| formula | space group | case | functional | remark | result | measured |
|---|---|---|---|---|---|---|
| ordered Ga$_{0.5}$In$_{0.5}$Se | R3m | - | PBEsol | - | average volume per atom 23 Å³/atom | - |
| Bi$_{2}$Se$_{3}$ (bismuth selenide) | P$\bar{3}$m1 | - | rVV10 | - | average volume per atom 31 Å³/atom | Bi2Se3 (R-3m): volume 28.38 Å³/atom (diffraction) |
| RbNCO | R3m | - | RPA@r2SCAN | - | heat of formation -1.0 eV atom⁻¹ | - |
| Cu$_{2}$SnS$_{3}$ (dicopper tin trisulfide) | Cc | +1% [001] uniaxial strain | MACE-MPA-0+D3(BJ) (machine-learned potential) | - | average volume per atom 20 Å³/atom | unstrained Cu2SnS3 (Cc): volume 20.11 Å³/atom (diffraction) |
| ordered Cd$_{0.5}$Zn$_{0.5}$Rh | Fm$\bar{3}$m | - | r2SCAN | - | D$_{calc}$ 10.72 g/cm3; average nearest-neighbour interatomic distance 2.683 Å; lattice parameter a 6.195 Å; Zn-site bond length averaged over the 8 nearest neighbours 2.683 Å | - |
| ordered Ba$_{0.5}$Sr$_{0.5}$CaGe | Pmn2$_{1}$ | - | PBEsol | - | VRH shear modulus G 21.12 GPa; E$_{VRH}$ 52.48 GPa; Voigt-Reuss-Hill Poisson ratio ν$_{VRH}$ 0.243; aggregate compressional wave velocity V$_{P}$ 3.926 km s⁻¹; polycrystalline transverse sound velocity 2.288 km s⁻¹ | - |
| InPS$_{3}$Se | P1 | -3% [001] uniaxial strain | evGW@r2SCAN | - | computed electronic band gap 3.8 eV | - |
| CaLaAl$_{2}$Si$_{2}$ (calcium lanthanum aluminum silicide) | P$\bar{3}$m1 | - | PBEsol | without LO-TO splitting | highest Γ-point phonon frequency 445 1/cm | - |
| ordered RbTa$_{0.5}$Nb$_{0.5}$O$_{3}$ | Imm2 | - | LDA | doubtful: it includes the strain energy of another functional's geometry | heat of formation -2.9 eV atom⁻¹ | - |
| SrO$_{2}$ (strontium peroxide) | Cmcm | +2% (001) biaxial strain, out-of-plane dimension fixed | PBEsol | - | total energy per atom referenced to zero strain 5.804 meV atom⁻¹; average in-plane stress (σ$_{xx}$ + σ$_{yy}$)/2 (tensile > 0) 2.553 GPa | - |
| alpha-PbO2-type germanium dioxide | - | +1.5% (001) biaxial strain, out-of-plane dimension fixed | r2SCAN | - | total energy per atom referenced to zero strain 7.267 meV atom⁻¹; average in-plane stress (σ$_{xx}$ + σ$_{yy}$)/2 (tensile > 0) 8.171 GPa | - |
| ordered Rb$_{0.5}$K$_{0.5}$CaP | P4mm | - | PET-OMat-S (machine-learned potential) | - | VRH shear modulus G 10.30 GPa; E$_{VRH}$ 26.92 GPa; stiffness matrix element C11 46.92 GPa; stiffness matrix element C12 5.52 GPa; stiffness matrix element C13 16.49 GPa; stiffness matrix element C33 38.55 GPa | - |
| intermetallic W$_{2}$CuRh | Pmm2 | - | PET-OMat-S (machine-learned potential) | - | average volume per atom 15 Å³/atom | - |
| ordered ZnTe$_{0.5}$Se$_{0.5}$ | Cm | - | HSE12 | - | computed electronic band gap 2.2 eV | ZnTe0.5Se0.5 (alloy, F-43m): band gap 2.12 eV |
| BaCF | C2/m | - | r2SCAN | - | average volume per atom 22 Å³/atom | - |
| intermetallic RuNiGaMg | Pmmm | - | BEEF-vdW | - | average volume per atom 14 Å³/atom | - |
| Zn$_{3}$Ga$_{2}$Se$_{6}$ (zinc gallium selenide) | R3 | +1% [0001] uniaxial strain | HSE06 | - | computed electronic band gap 2.3 eV | - |
| ordered Hg$_{0.75}$Zn$_{0.25}$Te | Amm2 | P = 4 GPa | Stillinger-Weber (force field) | - | min. optical phonon freq. at Γ (imag. as negative) 38.11 1/cm | - |
| AlGa$_{5}$P$_{3}$Sb$_{3}$ | P3m1 | - | r2SCAN+D3(BJ) | - | heat of formation -0.3 eV atom⁻¹ | - |
| Zr2V2W3 | R-3m | - | PBEsol | - | min. optical phonon freq. at Γ (imag. as negative) 114.1 1/cm; phonon-limited basal-plane resistivity at 300 K 38.54 micro-ohm cm; ρ$_{ph}$(300 K) along c 35.09 micro-ohm cm; electron-phonon interaction constant lambda 0.786; electron mean free path at 300 K 2.560 nm | - |
| Al$_{2}$AgNaS$_{2}$Te$_{2}$ | C2 | - | r2SCAN | doubtful | hole eff. mass (directional harmonic avg.) 1.280 mₑ | - |
| intermetallic HfNbSn | I4mm | - | r2SCAN | - | average volume per atom 20 Å³/atom | - |
| Al5C3N | P63mc | +3% biaxial strain in the (10-10) plane, other dimensions held | GW (G0W0@PBEsol) | - | computed electronic band gap 1.4 eV | unstrained Al5C3N (alloy, P63/mmc): band gap 2.2 eV |
| ordered Sr$_{0.5}$Ca$_{0.5}$MoO$_{4}$ | I$\bar{4}$ | - | WC | doubtful: it includes the strain energy of another functional's geometry | heat of formation -2.6 eV atom⁻¹ | - |
| MgLa2GeO6 | R-3 | at 10 GPa | r2SCAN | - | average volume per atom 11 Å³/atom | - |
| intermetallic Ca$_{4}$AuGa | P4/mmm | - | LDA (VWN) | - | computed electronic band gap 0.0 eV | - |
| ordered RbCd$_{0.5}$Hg$_{0.5}$Sb | P$\bar{6}$m2 | - | PBEsol | - | VRH shear modulus G 14.36 GPa; E$_{VRH}$ 35.75 GPa; stiffness matrix element C11 68.94 GPa; stiffness matrix element C12 29.23 GPa; stiffness matrix element C13 7.55 GPa; stiffness matrix element C33 23.20 GPa | - |
| YCuS$_{2}$ (yttrium copper sulfide) | P3m1 | - | HSE06 | - | computed electronic band gap 2.5 eV | - |
| intermetallic HfCo$_{2}$Au | P4/mmm | - | rVV10 | - | heat of formation -0.3 eV atom⁻¹ | - |
| In$_{2}$Ge$_{2}$ScGaS$_{6}$ | C2 | - | r2SCAN | - | average volume per atom 22 Å³/atom | - |
| Au2N2C2SO | Pm | +3% biaxial strain in the (001) plane | HSE06+D3 | without LO-TO splitting | highest Γ-point phonon frequency 2314 1/cm | - |
| rock salt niobium carbide | - | (110) in-plane biaxial strain of +2% | SOGGA | - | DOS near E$_{F}$ (about ±0.2 eV) 0.366 states/eV per atom; average v$_{F}$ 8.020 10⁵ m/s; direction-averaged ω$_{p}$ 7.458 eV; direction-averaged resistivity scaling figure of merit (ρ$_{0λ}$) 7.250 10⁻¹⁶ Ω m²; average in-plane stress (σ$_{xx}$ + σ$_{yy}$)/2 (tensile > 0) 12.22 GPa | - |